Simulation summary

| Crystal | Space group | Theory | Lattice constant a [Å] | Lattice constant b [Å] | Lattice constant c [Å] | Cell angle β [degrees] | observed |
|---|---|---|---|---|---|---|---|
| KSb | P21/c | r²SCAN+D3 | 7.135 | 6.921 | 13.325 | 115.06 | a = 7.156, b = 6.917, c = 13.355 Å (diffraction, on the paper's own axes) |